DFT (LDA) predicts that PtMn in R-3m (remark: not the ground state; doubtful) has a mean density of states in a window of roughly ±0.2 eV centred on E<sub>F</sub> of 1.261 states/eV per atom and a Fermi-surface average of v<sub>F</sub> of 3.327 10⁵ m/s.
MGGAC gives Cu3Au-type Ni<sub>3</sub>Mn (keeping the Ni<sub>3</sub>Pd lattice) a mean density of states in a window of roughly ±0.2 eV centred on E<sub>F</sub> of 0.462 states/eV per atom, a spin polarisation of the electronic states near the Fermi level of -37.51 % and a largest atomic spin magnetic moment of 3.761 μB. As measured, unstrained Ni3Mn (Pm-3m) has an ordered moment of 3.5 μB (for Mn, roughly).
HSEsol predicts that LaAg2Al2 in I4/mmm (at 1.5 GPa) has a mean density of states in a window of roughly ±0.2 eV centred on E<sub>F</sub> of 0.442 states/eV per atom.
r2SCAN+SOC gives HfMoSi<sub>2</sub>C<sub>4</sub> in #156 (+2% (0001) biaxial strain, out-of-plane dimension fixed) (remark: doubtful: the average over energy may be far from the value at the Fermi level itself, and can even change the other way) a mean density of states in a window of roughly ±0.2 eV centred on E<sub>F</sub> of 0.313 states/eV per atom.
DFT-r2SCAN predicts that Fr<sub>2</sub>AgCl<sub>5</sub> in #123 has a mean density of states in a window of roughly ±0.2 eV centred on E<sub>F</sub> of 0.542 states/eV per atom, a modulus of rigidity (Hill average) of 6.60 GPa, a polycrystalline Young's modulus (Hill) of 16.70 GPa, an elastic stiffness c11 of 21.21 GPa, an elastic stiffness c12 of 2.97 GPa and an elastic stiffness c13 of 8.94 GPa.
DFT (LDA) predicts that WRe<sub>2</sub>S<sub>5</sub>Te in #8 has a mean density of states in a window of roughly ±0.2 eV centred on E<sub>F</sub> of 0.416 states/eV per atom.
r2SCAN+D3(BJ) gives tetradymite-type Hf2PTe2 in R-3m a mean density of states in a window of roughly ±0.2 eV centred on E<sub>F</sub> of 0.307 states/eV per atom.
DFT-PBEsol gives NiGaSb in #166 a mean density of states in a window of roughly ±0.2 eV centred on E<sub>F</sub> of 0.420 states/eV per atom, a modulus of rigidity (Hill average) of 30.08 GPa, a polycrystalline Young's modulus (Hill) of 82.35 GPa, an elastic stiffness c11 of 147.6 GPa, an elastic stiffness c12 of 87.38 GPa and an elastic stiffness c13 of 86.85 GPa.
HSEsol predicts that Zr3NbSi2C2 in P3m1 has a mean density of states in a window of roughly ±0.2 eV centred on E<sub>F</sub> of 0.411 states/eV per atom.
DFT-HSE06 predicts that nickel germanide (NiGe) in #129 ((110) in-plane biaxial strain of -3%) has a mean density of states in a window of roughly ±0.2 eV centred on E<sub>F</sub> of 0.229 states/eV per atom, a Fermi-surface average of v<sub>F</sub> of 7.793 10⁵ m/s, a strain energy per atom of 30.42 meV per atom and a mean in-plane stress (negative in compression) of -13.62 GPa.
DFT (LDA) predicts that LaPtIn3 in I4mm (-1% biaxial strain in the (001) plane) has a mean density of states in a window of roughly ±0.2 eV centred on E<sub>F</sub> of 0.487 states/eV per atom.
DFT-PBEsol gives MoWAl<sub>4</sub> in #65 a mean density of states in a window of roughly ±0.2 eV centred on E<sub>F</sub> of 0.857 states/eV per atom.
DFT-PBEsol gives Lu<sub>3</sub>N<sub>2</sub> in #166 a mean density of states in a window of roughly ±0.2 eV centred on E<sub>F</sub> of 0.524 states/eV per atom, a direction-averaged ω<sub>p</sub> of 3.157 eV, a Drude ħω_p (ab-plane component) of 3.633 eV, a c-axis unscreened plasma energy of 1.871 eV, an orientation-averaged ρλ product of 18.96 10⁻¹⁶ Ω m² and a basal-plane ρλ of 14.17 10⁻¹⁶ Ω m².
WC gives TiMoSi3C5 in P3m1 (+2% biaxial strain in the (0001) plane, other dimensions held) a mean density of states in a window of roughly ±0.2 eV centred on E<sub>F</sub> of 0.311 states/eV per atom.
DFT-HSE06 gives Sc<sub>2</sub>IrCu in #225 a mean density of states in a window of roughly ±0.2 eV centred on E<sub>F</sub> of 0.428 states/eV per atom and a Fermi-surface average of v<sub>F</sub> of 5.946 10⁵ m/s.
HSE12s predicts that TiZr<sub>3</sub>N<sub>4</sub> in #47 has a mean density of states in a window of roughly ±0.2 eV centred on E<sub>F</sub> of 0.314 states/eV per atom.